Calculated properties

With r2SCAN meta-GGA, we obtain for neutral carbon in an interstitial position in In4Bi3 in R-3 (28-atom cell, In-rich growth conditions) a ΔE_f of 2.71 eV.
With r2SCAN meta-GGA, we obtain for the neutral bismuth vacancy in Hf3Zr3GaBi2 in P-62m (27-atom cell, μ_i = μ_i(pure element)) a ΔE_f of 4.05 eV.
Calculations on substitutional germanium on the phosphorus site (next to 4 Ga) in InGa3P4 in Amm2 (substituted fraction x = 1/16) with DFT (PBEsol) yield a theoretical width of the largest electronic gap close to E_F of 0.987 eV and a theoretical energy of the lowest unoccupied state relative to the highest occupied state of 0.000 eV.
Calculations on germanium diselenide in Fdd2 with PET-OMat-S+D3(BJ) (machine-learned potential) yield a formation energy per atom of -0.22 eV per atom. In the lab, GeSe2 (phase not stated) shows a formation enthalpy of -93.2 kJ/mol (298.15 K).
Calculations on the (001) surface of Rh2In9 in P21/c (4.8 Å film) with PET-OMAD-S (machine-learned potential) yield a surface energy per unit area of 0.93 J/m^2.
Calculations on an ultrathin sheet of FeCoTe4 in P2/m (1L) with r2SCAN meta-GGA (remark: doubtful: it includes the strain energy of another functional's geometry) yield a formation energy per atom of -0.04 eV per atom.
Calculations on the (010) face of Mg3Ga2Al in Ibam (14.2 Å thick film) with r²SCAN+SOC (remark: doubtful) yield a workfunction of 3.50 eV.
With DFT (PBEsol), we obtain for substitutional copper on the zinc site in Mg2ZnSSe2 in Cmc21 (substituted fraction x = 1/8) a total magnetic moment per cell of 1 μB and a maximum local spin moment of 0.317 μB.
With r2SCAN meta-GGA, we obtain for substitutional aluminum on the tin site in NiCuSn2 in P-3m1 (substituted fraction x = 1/18) a ΔE_sub of -0.02 eV.
With PET-OMat-S+D3(BJ) (machine-learned potential), we obtain for SrCu2Se2 in P-3m1 an average volume per atom of 20.3 Å3/atom.
Calculations on Nd2CuZn4Ga3 in P-4m2 with r2SCAN meta-GGA yield a net spin moment of 0.68 μ_B/atom.
With r2SCAN meta-GGA, we obtain for CaY3Bi4 in P2/c a closest atom–atom distance of 3.137 Å.
With r²SCAN+D3(BJ), we obtain for a neutral Ag interstitial in Ag5F3Br2 in C2/m (30-atom cell, from the pure elements) (remark: doubtful: it includes the strain energy of another functional's geometry) a ΔE_f of 0.98 eV.
With DFT-LDA, we obtain for substitutional gold on the copper site in RbCu4Se3 in P4/mmm (substituted fraction x = 1/16) (remark: doubtful: it includes the strain energy of another functional's geometry) a ΔE_sub of 0.72 eV.
Calculations on the (100) face of V7Si in I4/mmm (8.4 Å thick film) with DFT (PBEsol) yield a DOS near E_F (about ±0.2 eV) of 1.343 states/eV per atom.
With r2SCAN meta-GGA, we obtain for substitutional indium on the magnesium site in Mg2Ga in P63/mmc (substituted fraction x = 1/36) a DOS near E_F (about ±0.4 eV) of 0.348 states/eV per atom.
With r2SCAN meta-GGA, we obtain for Li substituting for Sn in BaSn3O4 in P-62c (1 in 12) a theoretical width of the largest electronic gap close to E_F of 2.281 eV and a theoretical energy of the lowest unoccupied state relative to the highest occupied state of 0.000 eV.
With r2SCAN meta-GGA, we obtain for the neutral platinum vacancy in PtCu in I41/amd (32-atom host supercell) a mean outward displacement of first-shell atoms from the defect site of -0.053 Å and a max. displacement of host atoms of 0.086 Å.
With BEEF-vdW, we obtain for VIn4 in Im-3m a DOS near E_F (about ±0.4 eV) of 0.740 states/eV per atom, a spin polarisation of the electronic states near the Fermi level of -30.07 % and a maximum local spin moment of 0.820 μB.
With PET-OMat-S (machine-learned potential), we obtain for Ca substituting for Mo in 2H-MoTe2 in P63/mmc (1 in 8) (remark: doubtful: it includes the strain energy of another functional's geometry) a ΔE_sub of 0.68 eV.
With PET-OMat-S (machine-learned potential), we obtain for CoPd3Zr2Si4 in C222 a G_H of 61.79 GPa, a Hill-averaged Young's modulus of 164.2 GPa, a highest phonon frequency at q = 0 for the cell used in the calculation of 501.2 cm^-1, an energy of mixing ΔE_mix (reference states: Co2ZrSi2 and Pd2ZrSi2, both in space group I4/mmm) of 27.11 meV per atom, a Poisson's ratio (Voigt–Reuss–Hill average) of 0.329 and a polycrystalline longitudinal sound velocity of 5.776 km/s.
Calculations on substitutional selenium on the nitrogen site in δ′-niobium nitride (substituted fraction x = 1/18) with vdW-DF3-opt1 yield a DOS near E_F (about ±0.4 eV) of 0.239 states/eV per atom.
Calculations on CaZnIn in Pnma with MS-B86bl yield a DOS near E_F (about ±0.4 eV) of 0.410 states/eV per atom.
With Hartree-Fock, we obtain for substitutional tin on the phosphorus site in CsMg4PAs2 in P4/mmm (substituted fraction x = 1/4) (remark: doubtful: the run may have ended in a false, metastable or unconverged electronic or spin state) a theoretical width of the largest electronic gap close to E_F of 2.328 eV and a theoretical energy of the lowest unoccupied state relative to the highest occupied state of 0.000 eV.
Calculations on TiSnSe4 in C2/m with r²SCAN+D3(BJ) yield a DOS near E_F (about ±0.4 eV) of 0.334 states/eV per atom.
Calculations on the (100) face of FePt4Ni4 in I4/mmm (7.8 Å thick film) with HSE06 hybrid DFT (remark: doubtful: the cells may be in different spin or electronic states, so their differences needn't come from the stated change) yield a net spin moment of 0.96 μ_B/atom.
With PBEsol+DMFT, we obtain for SrFeO6I in P312 (remark: not the ground state) a largest lasting magnetic moment of any d shell in the paramagnetic regime of 4.710 μB and a largest instantaneous d-shell magnetic moment of 4.737 μB.
With SOGGA, we obtain for Pd2Co2Ni2Si3 in Amm2 a formation energy per atom of -0.61 eV per atom.
Calculations on K2NiF4-type potassium tetrafluorocobaltate(II) with HSE06 hybrid DFT yield a maximum local spin moment of 2.762 μB.
With PET-MAD-S 1.6 (machine-learned potential), we obtain for Fr2TeCl6 in Fm-3m an average volume per atom of 31.6 Å3/atom.
With HSE06 hybrid DFT, we obtain for the (100) face of SrAgTeF in P4/nmm (6.4 Å thick film) a surface energy per unit area of 0.54 J/m^2.
With HSE06 hybrid DFT, we obtain for Rb5Au3O2 in Pbam an average volume per atom of 31.0 Å3/atom. Experimentally, it has a volume of 29.92 Å³/atom (diffraction).